HgGaAlTe4 in I-4
functional: DFT-r2SCAN
volume: 33 Å³ per atom

trigonal AlB₂P₃ in P3m1, trigonal, under uniaxial strain of -0.75% in the [0001] direction
functional: DFT-r2SCAN
remark: without LO-TO splitting
top optical phonon: 772 cm⁻¹

rhombohedral PbSSeSn in R3m, rhombohedral, biaxial ε∥ = +1.6%, (0001) plane
functional: PBE0-1/3
volume: 28 Å³ per atom

NbZn2 in I4/mmm
functional: HSE03
remark: without LO-TO splitting
top optical phonon: 210 cm⁻¹

SrGa5 in P6/mmm
functional: DFT-PBEsol
elastic constant C33: 79.30 GPa
elastic constant C44: 27.80 GPa
Drude plasma energy (mean over directions): 6.842 eV
Drude plasma energy (in the basal plane): 7.791 eV
Drude plasma energy (along c): 4.366 eV
resistivity times mean free path, ρλ (mean over directions): 10.26 10⁻¹⁶ Ω m²

orthorhombic YZrIr₂Al intermetallic in F222, orthorhombic
functional: DFT-r2SCAN
density of states within about 0.4 eV of the Fermi level: 0.671 states/eV per atom

NbRh3 in Pm-3m, -1.5% biaxial strain in the (110) plane
functional: PBEsol+DMFT
largest lasting moment of a d shell in the paramagnet: 0.064 μB
largest instantaneous moment of a d shell: 1.701 μB
mass enhancement of the quasiparticles: 1.142

orthorhombic Ge₂Hf₂SiTiZr₃ in Amm2, orthorhombic
functional: DFT (LDA)
remark: doubtful: it includes the strain energy of another functional's geometry
energy of mixing from Zr3Ti3Ge2Si and Zr3Hf3Ge2Si in the P-62m structure: 5.699 meV/atom

orthorhombic CsKAu₂F₈ (cesium potassium gold fluoride) in Imm2, orthorhombic
functional: DFT-HSE06
volume: 19 Å³ per atom

tetragonal Ti₂InSi (titanium indium silicide) in P4/mmm, tetragonal
functional: DFT-r2SCAN
volume: 17 Å³ per atom

orthorhombic YCoAl₂ intermetallic in Cmcm, orthorhombic
functional: PBEsol+DMFT
largest lasting moment of a d shell in the paramagnet: 0.132 μB
largest instantaneous moment of a d shell: 1.368 μB
mass enhancement of the quasiparticles: 1.154

TiNbMo3 in R3m
functional: DFT-r2SCAN
density of states within about 0.2 eV of the Fermi level: 0.655 states/eV per atom
Drude plasma energy (mean over directions): 5.432 eV
Drude plasma energy (in the basal plane): 5.495 eV
Drude plasma energy (along c): 5.304 eV
resistivity times mean free path, ρλ (mean over directions): 9.130 10⁻¹⁶ Ω m²
resistivity times mean free path, ρλ (in the basal plane): 8.443 10⁻¹⁶ Ω m²

cubic ScAlIn intermetallic in F4̄3m, cubic
functional: DFT-PBEsol
elastic Debye temperature: 331.9 K

Ag3AuTeSe in R3, -1.6% biaxial strain in the (0001) plane
functional: DFT-HSE06
calculated band gap: 0.9 eV

monoclinic Cu₂Lu₂S₃Se₃Sr₂ in Cm, monoclinic, under uniaxial strain of +3% in the [010] direction
functional: DFT-PBEsol
static permittivity: 17

RbMgAsBr6 in P312
functional: DFT-HSE06
energy of formation: -1.2 eV per atom

tetragonal Al₅As₂Sb₃ in I4̄m2, tetragonal, biaxial ε∥ = +2%, (001) plane
functional: PET-OMAD-S+D3(BJ) (machine-learned potential)
energy relative to the unstrained cell: 5.186 meV/atom
mean in-plane stress, positive in tension: 1.579 GPa

orthorhombic Ag₂GeS₂Te₂Zn in Fmm2, orthorhombic
functional: DFT (LDA)
remark: doubtful: it includes the strain energy of another functional's geometry
energy of formation: -0.2 eV per atom

Co2Sn2Si in P-3m1
functional: MS2
volume: 17 Å³ per atom

CaMgGe in F-43m
functional: DFT-PBEsol
remark: without LO-TO splitting
top optical phonon: 226 cm⁻¹

monoclinic Br₃Cl₅Sr₄ in Pm, monoclinic
functional: DD-RSH-CAM
calculated band gap: 8.1 eV

rhombohedral cesium hexafluoroaurate in R3̄, rhombohedral, biaxial ε∥ = -1%, (101̄0) plane
functional: vdW-DF-C09
volume: 16 Å³ per atom

trigonal barium disilicide in P3̄m1, trigonal, biaxial ε∥ = -0.75%, (112̄0) plane
functional: DFT-PBEsol
density of states within about 0.2 eV of the Fermi level: 0.383 states/eV per atom
mean Fermi velocity: 5.764 10⁵ m/s
Drude plasma energy (mean over directions): 4.159 eV
energy relative to the unstrained cell: 0.974 meV/atom
mean in-plane stress, positive in tension: -0.874 GPa

Rh2Sb in Fm-3m
functional: AM05
volume: 18 Å³ per atom
experiment: Rh2Sb (Pnma): volume 15.89 Å³/atom (diffraction)

Ga6N5P in P31m
functional: DFT-HSE06
mean electron mass: 0.19 electron masses

Y2LaNi in P4mm
functional: DFT-PBEsol
density of states within about 0.2 eV of the Fermi level: 1.508 states/eV per atom
mean Fermi velocity: 2.525 10⁵ m/s
shear modulus (Hill average): 15.24 GPa
Young's modulus (Hill average): 41.41 GPa
elastic constant C11: 86.04 GPa
elastic constant C12: 32.52 GPa

monoclinic Mg₂Al₃InO₈ (magnesium aluminum indium oxide) in Cm, monoclinic
functional: optPBE-vdW
mean electron mass: 0.41 electron masses

trigonal CsAgSnCl₆ (cesium silver tin chloride) in P312, trigonal, +4.5% [112̄0]/[11̄00] shear strain
functional: SCAN
calculated band gap: 2.2 eV

orthorhombic CdHgSTe in Pmm2, orthorhombic, biaxial ε∥ = +0.8%, (001) plane
functional: PET-MAD-S 1.6 (machine-learned potential)
remark: without LO-TO splitting
top optical phonon: 251 cm⁻¹

Ti2GaB3 in Imm2
functional: DFT-r2SCAN
volume: 10 Å³ per atom

orthorhombic YSc₂InN₄ (yttrium scandium indium nitride) in Pmmm, orthorhombic
functional: HSEsol
calculated smallest direct gap: 1.739 eV

BaAgAuF6 in C2
functional: DFT-PBEsol
remark: doubtful
mean electronic relative permittivity: 5.635
long-wavelength refractive index (mean over directions): 2.374